{"compound": "hexagonal Ba1 O3 Pt1", "space_group": "P63cm", "system": "temperature: 300", "method": "Boltzmann equation in PET-MAD, on a structure that the potential relaxed and DFT didn't", "Tr(κ_L)/3 at 300 K (BTE, ML interatomic potential) [W m⁻¹ K⁻¹]": 10.21, "largest principal value of the lattice thermal conductivity tensor at 300 K (machine learning interatomic potential, phonon BTE) [W m⁻¹ K⁻¹]": 26.11, "lattice contribution to the thermal conductivity at 300 K, minimized over direction (Boltzmann equation, ML interatomic potential) [W m⁻¹ K⁻¹]": 2.26, "lattice thermal conductivity anisotropy ratio κ_max/κ_min at 300 K (BTE, machine-learned potential)": 11.57, "orientation-averaged phonon thermal conductivity at 300 K excluding phonon-isotope scattering (BTE with MLIP force constants) [W m⁻¹ K⁻¹]": 10.55, "average phonon broadening relative to mode frequency at 300 K from the BTE with a machine-learning force field [%]": 1.13}
{"compound": "orthorhombic Ca1 O6 Ta2", "space_group": "Pbcn", "method": "DFT (r2SCAN)", "atomic volume [Å3/atom]": 12.6, "lab value": "Ca1 O6 Ta2 (Pnma): volume = 12.41 Å³/atom (diffraction)"}
{"compound": "tetragonal Ge1 Te2", "space_group": "I41/acd", "method": "DFT (r2SCAN)", "atomic volume [Å3/atom]": 36.9}
{"compound": "tetragonal ordered Cd0.5Zn0.5Se", "space_group": "P-4m2", "method": "DFT (r2SCAN)", "formation energy per atom [eV atom⁻¹]": -0.79}
{"compound": "orthorhombic Br1 O4 Th1 V1", "space_group": "Cmcm", "method": "DFT (r2SCAN)", "high-frequency dielectric constant ε_∞ (r2SCAN)": 4.27}
{"compound": "rhombohedral Co1 Cu1 Ni2", "space_group": "R-3m", "method": "DFT (r2SCAN)", "modulus of elasticity in shear [GPa]": 89, "elastic modulus [GPa]": 233}
{"compound": "MgTi2N3", "space_group": "Fddd", "method": "DFT (r2SCAN)", "formation energy per atom [eV atom⁻¹]": -1.70}
{"compound": "orthorhombic I3 Mo1", "space_group": "Pmmn", "method": "r2SCAN+rVV10", "D_calc [g/cm³]": 5.50, "decomposition energy (negative if stable) [meV per atom]": -46, "E_coh [eV atom⁻¹]": 2.96}
{"compound": "tetragonal Be2 Ru1 Si1", "space_group": "P4/mmm", "system": "(110) surface", "method": "DFT-PBEsol", "surface energy per unit area [J m⁻²]": 1.80}
{"compound": "rhombohedral As1 Ge2 Mg4 Ni6 O16", "space_group": "R-3m", "method": "r2SCAN+U", "remark": "the magnetic order is undecided", "net spin moment [μB per atom]": 0.39}
{"compound": "tetragonal Ba4 Bi2 Pt1", "space_group": "I-42d", "system": "(112) surface", "method": "r2SCAN+rVV10", "surface energy per unit area [J m⁻²]": 0.54}
{"compound": "tetragonal Eu1 F8 Hf1 Li2", "space_group": "I-4", "system": "(100) surface", "method": "DFT (r2SCAN)", "surface energy per unit area [J m⁻²]": 0.52}
{"compound": "willemite (Zn2SiO4)", "method": "DFT-PBEsol", "D_calc [g/cm³]": 4.25, "decomposition energy (negative if stable) [meV per atom]": -26, "lab value": "density = 3.9 g/cm³ (willemite)"}
{"compound": "hexagonal C2 Cr3 Os7", "space_group": "P-6m2", "method": "DFT (r2SCAN)", "formation energy per atom [eV atom⁻¹]": 0.06}
{"compound": "cristobalite-like GeSe2", "space_group": "I-42d", "method": "HSE06 with spin-orbit coupling", "calculated band gap [eV]": 2.29, "lab value": "GeSe2 (amorphous): optical gap = 2.18 eV (298 K, Tauc gap)"}
{"compound": "trigonal Cl6 Mn1 Ni2", "space_group": "P-3m1", "system": "temperature: 300", "method": "Boltzmann equation in r2SCAN+U+rVV10", "remark": "without scattering by spins", "orientation-averaged phonon thermal conductivity at 300 K calculated with vdW-corrected r²SCAN+U [W m⁻¹ K⁻¹]": 6.8, "r2SCAN+U BTE phonon thermal conductivity κ_ph in the direction of poorest heat conduction at 300 K [W m⁻¹ K⁻¹]": 0.79, "κ_lat anisotropy ratio (max/min) at 300 K from BTE calculations using r2SCAN with a Hubbard U correction": 12.52}
{"compound": "tetragonal Be2 Fe2 Os1 Si3", "space_group": "P4/mmm", "method": "DFT (r2SCAN)", "compression modulus [GPa]": 216}
{"compound": "cubic Cr3 Ga1 Ge1 V3", "space_group": "Ia-3", "method": "DFT (r2SCAN)", "net spin moment [μB per atom]": 0.27}
{"compound": "tetragonal Ge1 In2 Mg1 N4", "space_group": "I-4", "method": "an optimally tuned hybrid (PBE-based)", "optimally tuned short-range exact-exchange fraction [%]": 20.3, "Wannier function spread (tuning orbital) [Å²]": 1.64}
{"compound": "tetragonal Be1 Hf1 Lu2 Mg2 O12 Ti2", "space_group": "I41/acd", "method": "DFT (r2SCAN)", "compression modulus [GPa]": 166}
{"compound": "cubic In1 La4 S3", "space_group": "Pm-3m", "method": "DFT-PBEsol", "net spin moment [μB per atom]": 0.00}
{"compound": "monoclinic O6 Pt2 Sn1", "space_group": "P2/m", "method": "hybrid DFT (HSE06)", "formation energy per atom [eV atom⁻¹]": -0.84}
{"compound": "cubic K3 O12 Tc4", "space_group": "Im-3m", "method": "DFT-PBEsol", "300 K resistivity of 8-nm-wide square nanowires calculated with spin-orbit interaction [micro-ohm cm]": 11.1}
{"compound": "alpha-VO(SO4)", "space_group": "P4/n", "system": "temperature: 300", "method": "Boltzmann equation in r2SCAN+U", "mean relative phonon linewidth at 300 K (r2SCAN+U) [%]": 1.3, "κ_C/(κ_P + κ_C) at T = 300 K (r2SCAN+U phonon BTE) [%]": 2.79}